Computed values

crystal & space group & method & result & measured \\
\hline
Hf3PtSe8 & P-3m1 & HSE06+D3(BJ) & computed smallest direct gap 1.710 eV & - \\
tetragonal KBiSe$_2$ & P4/mbm & r²SCAN & volume 29.9 Å³/atom & KBiSe2 (R-3m): volume 30.22 Å³/atom (298 K, diffraction) \\